Simulation summary

BEEF-vdW predicts that NaIn$_{3}$As$_{2}$S$_{2}$ (P$\bar{4}$m2, No. 115) (remark: doubtful: the result may have an error that comes from the set-up or the analysis; without LO-TO splitting) has a maximum zone-center phonon frequency (no LO-TO splitting) of 276 cm-1.
LDA gives K$_{2}$ScH$_{5}$ (P4/mmm, No. 123) (at the lattice parameters of K$_{2}$AlH$_{5}$) a stiffness matrix element C33 of 132.5 GPa, a stiffness matrix element C44 of 18.45 GPa, a Poisson's ratio from the Hill-averaged bulk and shear moduli of 0.305, a longitudinal wave velocity of the polycrystalline aggregate of 5.665 km s⁻¹, a v$_{t}$ (polycrystal) of 3.002 km s⁻¹ and an elastic-constant Debye temperature T$_{D}$ of 412.6 K.
SevenNet-l3i5+D3(BJ) (machine-learned potential) gives ZrS$_{2}$O$_{6}$ (P$\bar{3}$m1, No. 164) (remark: without LO-TO splitting) a maximum zone-center phonon frequency (no LO-TO splitting) of 1068 cm-1.
DD-r2SCANH gives ScAlBr$_{6}$ (Fm$\bar{3}$m, No. 225) a calculated band gap E$_{g}$ of 3.40 eV.
r²SCAN gives Au$_{3}$Cu$_{2}$ (R$\bar{3}$m, No. 166) a mean atomic volume of 15.4 Å³/atom.
r²SCAN gives Ag$_{2}$CdSiTe$_{4}$ (I$\bar{4}$2m, No. 121) a mean atomic volume of 31.5 Å³/atom.
As measured, BeSiN2 (Pna21) has a volume of 8.36 Å³/atom (diffraction). r²SCAN predicts that BeSiN$_{2}$ (P3m1, No. 156) has a mean atomic volume of 8.4 Å³/atom.
MACE-MPA-0 (machine-learned potential) predicts that Ni$_{2}$PbGa$_{2}$ (P6$_{3}$/mmc, No. 194) has a frequency of the lowest Γ-point optical mode (negative values denote imaginary frequencies) of 48.56 cm-1.
HSE06 gives Ge$_{3}$Si$_{13}$ (R3m, No. 160) a calculated band gap E$_{g}$ of 1.11 eV.
BLYP predicts that Mg$_{4}$ZnSSe$_{4}$ (P1, No. 1) (under uniaxial strain of -3% in the [001] direction, other dimensions fixed) has a calculated minimum direct band gap of 2.747 eV.
r²SCAN predicts that Zr$_{4}$Pd$_{5}$In (P4/mmm, No. 123) (+1% [110] uniaxial strain) has a mean density of states in a window of roughly ±0.2 eV centred on E$_{F}$ of 0.900 states/eV per atom, a strain energy E$_{s}$ of 0.401 meV/atom and a longitudinal stress in uniaxial tension (+) or compression (−) of 0.575 GPa.
Measurements on GeO2 (hexagonal, α-quartz type, P3121) find a formation enthalpy of -132.3 kcal/mol, or -1.912 eV/atom (298 K). PBEsol+D3(BJ) predicts that cristobalite-type GeO$_{2}$ (P4$_{1}$2$_{1}$2, No. 92) (remark: doubtful: it includes the strain energy of another functional's geometry) has an E$_{f}$ of -1.61 eV/atom.
rVV10 predicts that C$_{10}$Br$_{8}$N$_{2}$ (P2$_{1}$/c, No. 14) (at 1 GPa) has an electron band mass of 1.72 m_0.
Measurements on Ti3Al (P63/mmc) find a volume of 16.72 Å³/atom (300 K, diffraction). HSE06 predicts that Ti$_{3}$Al (Pm$\bar{3}$n, No. 223) has a mean atomic volume of 16.6 Å³/atom.
HSEsol gives RbVBr$_{6}$ (F$\bar{4}$3m, No. 216) (at the lattice parameters of CsVBr$_{6}$) a strong optical absorption onset E$_{onset}$ at 10 μm⁻¹ of 1.837 eV, an optical reflectivity at a wavelength of 589 nm of 41.23 %, a refractive index at a wavelength of 589 nm of 2.883, an extinction coefficient at 589 nm of 2.132, a refractive index at a wavelength of 193 nm of 0.637 and an extinction coefficient at 193 nm of 0.863.
PBEsol gives La$_{4}$As$_{2}$SSe$_{2}$ (C2/m, No. 12) (under uniaxial strain of +2% in the [010] direction, other dimensions fixed) a calculated band gap E$_{g}$ of 0.00 eV.
GW (G0W0@PBEsol) gives RbHg$_{2}$AlTe$_{4}$ (I222, No. 23) a calculated minimum direct band gap of 2.105 eV.
HSE06 gives BaAs2O6 (C2/c) a shortest bond length from O to its first coordination sphere of 1.651 Å and a maximum first-shell O–neighbour separation r$_{max}$ of 1.883 Å.
PBEsol gives CuInSiTe$_{4}$ (I$\bar{4}$, No. 82) a stiffness matrix element C13 of 27.04 GPa, a stiffness matrix element C33 of 41.88 GPa, a stiffness matrix element C44 of 25.43 GPa, a Poisson's ratio from the Hill-averaged bulk and shear moduli of 0.277, a longitudinal wave velocity of the polycrystalline aggregate of 3.089 km s⁻¹ and a v$_{t}$ (polycrystal) of 1.714 km s⁻¹.
MACE-MPA-0 (machine-learned potential) gives BaCaZr$_{2}$O$_{6}$ (Amm2, No. 38) (remark: without LO-TO splitting) a maximum zone-center phonon frequency (no LO-TO splitting) of 758 cm-1.
PET-OMat-S (machine-learned potential) predicts that SrRuO$_{3}$ (Pnma, No. 62) ([100], [010] shear strain component = +1.5%) has a strain energy E$_{s}$ of 0.566 meV/atom and a shear stress σ$_{s}$ of 0.997 GPa.
HSE06+D3(BJ) predicts that Zr$_{2}$VS$_{4}$Se$_{2}$ (P3m1, No. 156) (remark: doubtful: it includes the strain energy of another functional's geometry) has an E$_{f}$ of -1.32 eV/atom.
r²SCAN predicts that CoPd$_{2}$ (Cmcm, No. 63) has a longitudinal wave velocity of the polycrystalline aggregate of 4.915 km s⁻¹, a v$_{t}$ (polycrystal) of 2.449 km s⁻¹ and an elastic-constant Debye temperature T$_{D}$ of 339.8 K.
v2-sregTM predicts that CoIrCuZn (F$\bar{4}$3m, No. 216) (remark: doubtful: the run may have ended in a false, metastable or unconverged electronic or spin state) has a mean density of states in a window of roughly ±0.2 eV centred on E$_{F}$ of 0.758 states/eV per atom, a ⟨v$_{F}$⟩ of 2.915 10⁵ m/s, a spin polarisation of the electronic states near the Fermi level of -58.64 % and a maximum atom-resolved spin moment of 1.903 Bohr magnetons.
vdW-DF-cx predicts that Ge$_{5}$Te$_{7}$ (C2/m, No. 12) (at the lattice parameters of Ge$_{5}$Se$_{7}$) has a calculated band gap E$_{g}$ of 0.00 eV.
PBEsol predicts that Nb$_{2}$BiN$_{6}$ (C2/m, No. 12) (remark: without LO-TO splitting) has a maximum zone-center phonon frequency (no LO-TO splitting) of 702 cm-1.
optPBE-vdW predicts that AuSb (P21/m) has a mean atomic volume of 23.7 Å³/atom.
DD-RSH-CAM predicts that C$_{26}$H$_{12}$Te$_{8}$ (P$\bar{1}$, No. 2) has a calculated minimum direct band gap of 2.305 eV.
r²SCAN gives Sr$_{2}$LaFe$_{3}$O$_{9}$ (P$\bar{3}$m1, No. 164) a mean atomic volume of 11.4 Å³/atom.
r²SCAN gives Sr$_{2}$OTe (P4/nmm, No. 129) (at 6 GPa) a strong optical absorption onset E$_{onset}$ at 10 μm⁻¹ of 3.395 eV, an optical reflectivity at a wavelength of 589 nm of 17.49 %, a refractive index at a wavelength of 589 nm of 2.438, an extinction coefficient at 589 nm of 0.001, a refractive index at a wavelength of 193 nm of 2.175 and an extinction coefficient at 193 nm of 1.773.
LDA+U gives MnGeBr$_{4}$ (C2/m, No. 12) a maximum atom-resolved spin moment of 4.566 Bohr magnetons.
AM05 predicts that LaFeO3 (R-3c) has a calculated band gap E$_{g}$ of 0.00 eV.